When arsenic monosulfide [#36] is calculated with DFT (LDA) (remark: doubtful: it includes the strain energy of another functional's geometry), the enthalpy of formation is 0.02 eV/atom. When As4S4 (P21/c) is measured, the formation enthalpy is -138.1 kJ/mol (298.15 K, derived from fluorine bomb calorimetry).